First-principles data

[PBE0@PBE] monoclinic AlNbO4 (C2/m): computed energy gap = 6.2 eV
[PBE+D3(BJ)] trigonal SnGe2S3Se3 (P31m), 2D form, 1 layer: computed energy gap = 0.4 eV
[DFT-LDA] fcc Ni, (111) surface, 16.3 Å film: computed energy gap = 0.0 eV [observed: bulk Ni (Fm-3m): band gap = 0 eV (a metal, no gap)]
[HSE06@PBE] cubic Zr3SiO8 (P-43m): computed energy gap = 5.9 eV
[PBE0@PBE] tetragonal SnSi2 (I-4m2): computed energy gap = 1.4 eV
[GGA-PBEsol] vacancy-ordered double perovskite Rb2SnBr6 (Fm-3m): computed energy gap = 1.1 eV
[DFT-LDA] trigonal Mg3Cd3TeS5 (P31m): computed energy gap = 1.5 eV
[GGA-PBEsol] Zn, (10-10) film, about 12 Å thick: computed energy gap = 0.0 eV
[revPBE+D3(BJ)] monoclinic CuInSSe (Cc), (010) surface, 4.0 Å film: computed energy gap = 1.5 eV [observed: bulk CuInSSe (alloy, I-42d): band gap = 1.2 eV]
[r²SCAN] MgBe2As2 (P-3m1), (11-20) surface, 15.1 Å film: computed energy gap = 1.1 eV
[GGA-PBE] Ti2N2O (Cmc21), (110) surface, 20.8 Å film (remark: doubtful: the cells may differ in a second way, such as a distortion that only some of them made, so their differences needn't come from the stated change): computed energy gap = 0.9 eV
[SCAN] rhombohedral GeSb2SeTe3 (R3m), 2D form, 2 layers: computed energy gap = 0.0 eV
[rev-vdW-DF2] orthorhombic ordered Sn0.5Ge0.5Se0.5Te0.5 (Pmc2_1): computed energy gap = 0.5 eV
[GGA-PBE] tetragonal LaCo2Ge2 (I4/mmm): computed energy gap = 0.0 eV
[DFT-LDA] AlB3P2As2 (R3m), (11-20) surface, 5.1 Å film: computed energy gap = 0.0 eV
[HSE] cubic ordered Sc0.25Al0.75N (Pm-3m): computed energy gap = 3.4 eV
[GGA-PBEsol] trigonal CaZn2Sb2 (P-3m1), (11-20) surface, 6.6 Å film: computed energy gap = 0.4 eV [observed: bulk CaZn2Sb2 (P-3m1): band gap = 0.26 eV (polycrystal, thermal gap from the Seebeck maximum)]
[GGA-PBE] orthorhombic perovskite SrZrO3 (Pnma), (001) surface, 8.7 Å film: computed energy gap = 3.5 eV
[PBE0@PBE] SnSiO4 (Pnc2): computed energy gap = 5.0 eV
[r²SCAN] trigonal MoSeTe (P-3m1), 2D form, 4 layers: computed energy gap = 0.6 eV
[DFT-LDA] trigonal ZrTe2 (P-3m1), 2D form, 1 layer: computed energy gap = 0.0 eV
[r²SCAN] tetragonal Ni2B (I4/mcm), (100) surface, 7.5 Å film: computed energy gap = 0.0 eV [observed: bulk Ni2B (I4/mcm): band gap = 0 eV (metallic, no gap)]
[GGA-PBE] VRuN (I-4m2), (100) surface, 10.1 Å film: computed energy gap = 0.0 eV
[HSE] YSc2N3 (Pmmm): computed energy gap = 1.0 eV